DFT results

With r²SCAN, from the Fermi surface, we obtain for rhombohedral PbMo6S8 (lead molybdenum sulfide) (R-3, #148) a ⟨ħω_p⟩ of 1.27 eV.
Calculations on BaZrN2 (P4/nmm) with optB86b-vdW yield a crystallographic density D_x of 5.89 g/cm³ and an energy relative to competing phases of -127 meV atom⁻¹.
With r²SCAN+U, we obtain for scheelite-type calcium tungstate an a-axis lattice thermal conductivity κ_lat at 300 K (r2SCAN+U, phonon BTE) of 2.88 W/m·K, a lattice thermal conductivity along the b axis at 300 K (BTE, r2SCAN+U) of 2.88 W/m·K, a r²SCAN+U Boltzmann transport lattice thermal conductivity κ_lat along [001] at 300 K of 2.56 W/m·K, a largest principal value of the r2SCAN+U BTE lattice thermal conductivity tensor at 300 K of 2.88 W/m·K, a mean free path at which the normalized cumulative κ_ph reaches 0.5 at 300 K in r²SCAN+U BTE calculations of 10.4 nm and a κ_l,avg (300 K, isotopically pure, BTE, r²SCAN+U) of 2.78 W/m·K. Experimentally, it has a thermal conductivity of 4.6 W/(m K) (single crystal).
With RPBE against the same mixture relaxed again, we obtain for YNiGe3 (Cmmm) (compare: mixture) an E_RPBE(compound) − E_RPBE(competing-phase mixture) of -9 meV atom⁻¹.
With DFT (r2SCAN), we obtain for WC-type zirconium monotelluride an atomic volume of 24.4 Å3/atom. In experiments on it, the volume is 23.68 Å³/atom (diffraction).
With DFT (r2SCAN), we obtain for the (001) surface of Sc5SiS4 (I4/m) a surface energy of 0.69 J m-2.
With DFT (r2SCAN), we obtain for a rhombohedral YAl3Ge3(11-26) slab (R-3, #148) a surface energy of 0.89 J m-2.
Calculations on tetragonal Ti2Zn3Al3 (P4mm, #99) with DFT (r2SCAN) yield a crystallographic density D_x of 5.18 g/cm³, an energy relative to competing phases of 11 meV atom⁻¹, a cohesion energy of 3.46 eV atom⁻¹ and a total density of states (TDOS) at E_F of 0.34 per eV per atom.
With DFT (PBEsol), we obtain for a tetragonal TiNi6Ga(113) slab (P4/mmm, #123) (NSP calculation) a surface energy of 2.52 J m-2.
Calculations on tetragonal Cr2TeO6 (P4_2/mnm, #136) with r²SCAN+U with the gap of HSE06, with independent particles yield an optical constant k of the film at 248 nm of 0.25 and a film RI at 248 nm of 2.59.
Calculations on trigonal Ta4MoC4 (P3m1, #156) (spin-orbit: if heavy) with Ziman's formula (on r²SCAN's electron-phonon coupling, with PBEsol's spin-orbit correction) yield a phonon-limited TCR at 300 K (r2SCAN, including any SOC correction) of 0.401 % per K.
Calculations on herzenbergite (tin monosulfide) with r²SCAN+rVV10 yield an atomic volume of 24.6 Å3/atom. Experiment gives it a volume of 24.31 Å³/atom (diffraction).
With DFT (r2SCAN), we obtain for triclinic YWN2 (P-1, #2) a formation energy from the elements of -1.06 eV atom⁻¹.
With r²SCAN, quasi-harmonic to first order, we obtain for orthorhombic YNiGe (Pnma, #62) a r²SCAN orientation-averaged coefficient of linear thermal expansion at 300 K of 12.5 ppm/°C, a mean linear CTE (300–1000 K, r2SCAN) of 13.0 ppm/°C, a r2SCAN-calculated mean Grüneisen constant at 300 K of 1.81 and a (∂P/∂T)_V at 300 K (r2SCAN) of 4.09 MPa/K.
Calculations on orthorhombic Li2ZnGeO4 (lithium zinc germanate) (Pmn2_1, #31) with r²SCANh yield an ion-clamped dielectric constant of 2.99, a frequency of the lowest Γ-point optical mode of 98 cm⁻¹ and a highest zone-centre vibrational frequency including the LO shift of 819 cm⁻¹.
Calculations on an orthorhombic Ca3PtZn2(001) slab (Pnma, #62) with DFT (r2SCAN) yield an electron work function of 3.02 eV.
With Boltzmann equation in r²SCAN+rVV10, we obtain for trigonal In2Ga4O9 (P-3c1, #165) a Wigner coherence term as a fraction of the total lattice thermal conductivity at 300 K (r2SCAN, Boltzmann transport) of 8.84 % and a r2SCAN+vdW average phonon linewidth-to-frequency ratio at 300 K of 2.2 %.
With DFT (r2SCAN), we obtain for triclinic Al17O21N3 (P1, #1) a conduction-band effective mass of 0.40 m_0.
Calculations on orthorhombic SrHf4N6 (Cmcm, #63) with r²SCAN+rVV10 yield a crystallographic density D_x of 10.32 g/cm³, an energy relative to competing phases of -41 meV atom⁻¹ and a cohesion energy of 7.12 eV atom⁻¹.
Calculations on a rhombohedral Sb3SiSe6(010) slab (R3, #146) with DFT (r2SCAN) yield a surface energy of 0.07 J m-2.
Calculations on YScO2(O2) (Cm) with hybrid DFT (HSE06) yield a theoretical minimum direct band gap of 5.58 eV, a theoretical band gap in the presence of spin-orbit coupling of 5.37 eV, a crystallographic density D_x of 4.70 g/cm³ and an energy relative to competing phases of 102 meV atom⁻¹.
Calculations on an orthorhombic Ta3C2(130) slab (Immm, #71) with DFT (r2SCAN) yield a surface energy of 2.31 J m-2.
Calculations on Zr2TiC3 (Immm) (spin-orbit: if heavy) with isotropic Eliashberg theory in r²SCAN yield a T_c (isotropic Migdal–Eliashberg) of 0.0 K.
With hybrid DFT (HSE06), we obtain for Ga2GeSe (I-42d) a theoretical minimum direct band gap of 1.10 eV, a theoretical band gap in the presence of spin-orbit coupling of 1.01 eV, a crystallographic density D_x of 5.03 g/cm³ and an energy relative to competing phases of -1 meV atom⁻¹.